DFT results

Cu₂PdAsSe₄ [I4̄, #82] by r2SCAN → volume 22.1 Å³/atom
Na₃UTi₂S₆ [C2/m, #12] by r2SCAN → volume 20.1 Å³/atom
TlFeP₃O₉ [P1, #1] by r2SCAN+U → volume 16.0 Å³/atom
Mg2Cu3Si [P63/mmc] by r2SCAN → volume 14.0 Å³/atom
In₂P₂S₆ [Pc, #7] by r2SCAN+rVV10 → volume 23.9 Å³/atom
Ti3Rh [Pm-3n] by r2SCAN → volume 15.7 Å³/atom
Rh₂Sb [Pnma, #62] by r2SCAN → volume 16.1 Å³/atom [lab value: volume 15.89 Å³/atom (diffraction)]
CuPtAsS₂ [Cmc2₁, #36] by r2SCAN → volume 17.5 Å³/atom [lab value: volume 17.45 Å³/atom (diffraction)]